Computed values

Na2InH5 (P4/mmm) | N12 | average electron effective mass 0.39 m_e
Fe2CoNi5 (Pmmm), +2.4% uniaxial strain along [001] | PBEsol | net spin moment 1.3 μ_B/atom
LaWN3 (C2/m) | HSE06 | D_calc 7.638 g/cc | average distance from each atom to its closest neighbor 1.988 Å | cell parameter a 14.20 Å | cell length b 3.660 Å | lattice parameter c 6.105 Å | β (conventional cell) 91.12 °
Ti5Pt4Au (P4/mmm) | PBEsol | density of states N(E) averaged over approximately EF ± 0.2 eV 1.087 states/eV per atom | G_VRH 84.64 GPa | E_VRH 223.3 GPa | single-crystal elastic constant C11 313.8 GPa | single-crystal elastic constant C12 133.4 GPa | single-crystal elastic constant C13 156.5 GPa
ReIr3 (P63/mmc) | r2SCAN | theoretical band-gap energy 0.0 eV
PdSe6Br2 (P-1) | rev-vdW-DF2 | G_VRH 10.60 GPa | E_VRH 27.17 GPa | Poisson's ratio νH in the Hill approximation 0.281
Ru2As3N (Pm) | HSE06 (remark: doubtful) | theoretical band-gap energy 0.2 eV
Co2AgAl (P4/mmm) | PBEsol | density of states N(E) averaged over approximately EF ± 0.2 eV 1.202 states/eV per atom | ⟨vF⟩ 1.874 10⁵ m/s | spin polarisation near the Fermi level -77.72 % | largest on-site spin moment 1.096 μ_B
PtNi (Pmmn) | PBEsol+SOC | density of states N(E) averaged over approximately EF ± 0.2 eV 1.574 states/eV per atom | largest on-site spin moment 0.669 μ_B | magnitude of the largest atomic orbital magnetic moment 0.065 μ_B [measured: Ni0.5Pt0.5 (alloy, Fm-3m): ordered moment 0.28 μB (for Ni, magnetic diffuse neutron scattering)]
Ru3RhCo6 (P3m1) | SevenNet-l3i5 (machine-learned potential) | atomic volume 12 Å³/atom
NbPt (P2/m), on the lattice of NbRh | PBEsol | reflectance R at λ = 589 nm 59.63 % | refractive index at 589 nm 3.521 | extinction coefficient at 589 nm 3.801 | refractive index at 193 nm 1.694 | extinction coefficient at 193 nm 2.548
PbMg2Se2Te (P3m1) | SCAN+rVV10 | directionally averaged hole effective mass (harmonic mean) 0.369 m_e
CuSiO3 (R3c) | r2SCAN | enthalpy of formation -1.8 eV atom⁻¹
NiAu3In (I4mm), +2% biaxial strain in the (100) plane, other dimensions held | PBEsol | density of states N(E) averaged over approximately EF ± 0.2 eV 0.564 states/eV per atom | E_strained − E_unstrained 10.62 meV/atom | average of the two in-plane principal stresses (tension taken as positive) 4.960 GPa
TaMo7 (P4/mmm) | SevenNet-0 (machine-learned potential) | atomic volume 16 Å³/atom
WTi2IrO8 (Cmm2), +1.5% uniaxial strain along [001] | r2SCAN | cell parameter a 6.583 Å | cell length b 6.634 Å | lattice parameter c 5.977 Å | D_calc 7.631 g/cc | average distance from each atom to its closest neighbor 1.945 Å | shortest Ti–neighbor distance in the first coordination shell 1.889 Å
MoWZr2S8 (P3m1) | PBEsol+DMFT | long-time d-shell moment in the paramagnet (maximum over sites) 0.000 μ_B | largest unscreened (instantaneous) d-shell local moment 1.757 μ_B | effective mass enhancement 1.003
ordered Ge0.5Si0.5O2 (I4_1md) | PET-OMAD-S (machine-learned potential) | atomic volume 9 Å³/atom
Sc2OS2 (P4/nmm) | rVV10 | compression modulus 89 GPa
Ca2MnBiO6 (C2/m) | v2-sregTM | density of states N(E) averaged over approximately EF ± 0.2 eV 0.215 states/eV per atom | spin polarisation near the Fermi level 14.24 % | largest on-site spin moment 2.734 μ_B
Zr7AlN2 (Fm-3m) | HSE06 | compression modulus 149 GPa
In3BP4 (R-3m), at 6 GPa | LDA (VWN) | density of states N(E) averaged over approximately EF ± 0.2 eV 0.406 states/eV per atom
K4NiPdS4 (C2/m) | GW (G0W0 from r2SCAN) | theoretical band-gap energy 2.0 eV
CoPtIr2Ge2Si6 (Pm), -3% biaxial strain in the (001) plane | HISS+SOC | density of states N(E) averaged over approximately EF ± 0.4 eV 0.213 states/eV per atom
ordered Ta0.5Nb0.5S2 (R3m) | PBEsol+DMFT | long-time d-shell moment in the paramagnet (maximum over sites) 0.124 μ_B | largest unscreened (instantaneous) d-shell local moment 1.660 μ_B | effective mass enhancement 1.044
Al4BAs5 (I-4m2), on the lattice of Al4BP5 | mTASK | average electron effective mass 0.33 m_e
KAlTe2 (Immm) | r2SCAN | D_calc 3.346 g/cc | average distance from each atom to its closest neighbor 2.856 Å | cell parameter a 6.483 Å | cell length b 7.856 Å | lattice parameter c 12.52 Å | closest interatomic contact involving aluminum 2.602 Å
SnZn2SeTe2 (P3m1) | LC-ωPBE | theoretical band-gap energy 5.0 eV
Cr8Ru (I4/mmm) | MACE-MPA-0 (machine-learned potential) | lowest q = 0 optical phonon frequency ν_opt (minus sign if imaginary) 129.1 cm-1
Rb2CdTiO4 (I-4), on the lattice of K2CdTiO4 | PBEsol | single-crystal elastic constant C11 120.3 GPa | single-crystal elastic constant C12 64.79 GPa | single-crystal elastic constant C13 64.76 GPa | single-crystal elastic constant C33 49.55 GPa | single-crystal elastic constant C44 16.02 GPa
C2N2S (Pbca) | LDA | theoretical direct band gap 3.502 eV
ordered NbGa0.5Al1.5 (R-3m) | HSE06 | single-crystal elastic constant C44 92.86 GPa | Poisson's ratio νH in the Hill approximation 0.244 | aggregate compressional wave velocity VP 6.802 km/s | vt (polycrystal) 3.960 km/s | elastic Debye temperature θD 524.2 K